Calculated properties

compound  symmetry  system  theory  remark  result  observed
AgAu3O2  R-3m  -  AM05  -  volume per atom 17.3 A^3/atom  -
hexagonal Ba6GeN2Te  P-6m2  -0.5% biaxial strain in the (0001) plane  HSE06@PBE  doubtful: the step to a band edge, which was taken from another method's bands, may not hold here  calculated band gap 0.63 eV  -
Y2Mn2O7  Fd-3m  +0.75% biaxial strain in the (001) plane  DFT-PBEsol  -  maximum atom-resolved spin moment 2.783 μ_B; strain energy Es 1.299 meV per atom; mean biaxial stress (tension positive) 2.825 GPa  -
orthorhombic CoMnLu  Imma  on the lattice of ScMnCo  DFT-PBEsol  -  net spin moment 0.38 μB/atom  -
cubic Li3Ge  Fm-3m  -  DFT-PBE  -  minimum optical phonon frequency ω_min at the Γ point (imaginary modes negative) 216.1 cm-1  -
monoclinic AlGaO3  Cm  -3% biaxial strain in the (010) plane  DFT-PBE  -  average electron effective mass 0.32 m₀  -
monoclinic Sn2Au3Pd  C2/m  -  PET-MAD-S 1.6 (machine-learned potential)  without LO-TO splitting  highest optical phonon frequency at Γ 172 cm-1  -
tetragonal Zr3HfO8  P-4m2  -0.8% biaxial strain in the (001) plane  DFT-PBE  -  average electron effective mass 0.91 m₀  -
double perovskite Cs2AgInF6  Fm-3m  -  DFT-PBEsol  -  Hill-averaged shear modulus GH 13.65 GPa; Young's modulus (Voigt–Reuss–Hill average) 37.34 GPa; elastic modulus C11 67.10 GPa; elastic modulus C12 37.15 GPa; elastic modulus C44 12.83 GPa  -
orthorhombic HgBa2GeO5  Pmm2  -  WC  -  D(E) averaged from about 0.2 eV below to about 0.2 eV above EF 0.142 states/eV per atom  -
chloromagnesite (magnesium chloride)  -  +2.4% biaxial strain in the (0001) plane  PBE+D3(BJ)  without LO-TO splitting  highest optical phonon frequency at Γ 326 cm-1  -
WC  F-43m  -  RPBE  -  D(E) averaged from about 0.2 eV below to about 0.2 eV above EF 0.532 states/eV per atom; ⟨vF⟩ 4.367 10⁵ m/s; Hill-averaged shear modulus GH 28.64 GPa; Young's modulus (Voigt–Reuss–Hill average) 82.92 GPa; elastic modulus C11 323.7 GPa; elastic modulus C12 234.1 GPa  WC (P-6m2): shear modulus = 270 GPa (ceramic, typical value), Young's modulus = 710 GPa
monoclinic GaInN2  Cm  +1.6% uniaxial strain along [100]  DFT-PBE  -  volume per atom 13.9 A^3/atom  -
monoclinic Zn2Sn3MgO6  Pm  -  PBE+D3(BJ)  -  volume per atom 15.7 A^3/atom  -
TiHfS6  -  2D slab, +2% biaxial strain in its plane  hybrid DFT (HSE06)  -  calculated minimum direct band gap 1.577 eV  -
tetragonal PtRuMn6N2  P4/mmm  +1.5% biaxial strain in the (001) plane  DFT-PBEsol  doubtful  net spin moment 1.11 μB/atom  -
cubic SnSi3C4  P-43m  +0.8% uniaxial strain along [111]  GFN1-xTB (tight binding)  -  volume per atom 11.8 A^3/atom  -
orthorhombic perovskite strontium hafnate  Pnma  -  DFT-PBEsol  -  calculated band gap 4.18 eV  SrHfO3 (Pnma): band gap = 6.1 eV (film, spectroscopic ellipsometry)
orthorhombic Si2CN4  Aea2  -  PW91  -  volume per atom 13.5 A^3/atom  -
GaAlSb2  R3m  -  DFT (r2SCAN)  -  minimum optical phonon frequency ω_min at the Γ point (imaginary modes negative) 46.36 cm-1  -
orthorhombic TlHgTe  Pnma  -  DFT-PBEsol  -  formation energy from the elements -0.12 eV atom⁻¹  -
rhombohedral CdCaF4  R-3m  +2.25% biaxial strain in the (10-10) plane, other dimensions held  DFT-PBE  -  mean nearest-neighbour distance 2.392 Å; minimum first-shell coordination distance d_min of F 2.388 Å; distance from fluorine to the furthest atom in its first coordination sphere 2.444 Å  -
CaPbTi2O6  P4mm  +2.4% uniaxial strain along [110]  DFT (LDA)  -  volume per atom 11.7 A^3/atom  -
tetragonal Co6TaTi  P4/mmm  -  DFT-PBE  -  D(E) averaged from about 0.2 eV below to about 0.2 eV above EF 1.119 states/eV per atom; electron spin polarization in an energy window around EF -60.42 %; maximum atom-resolved spin moment 1.099 μ_B  -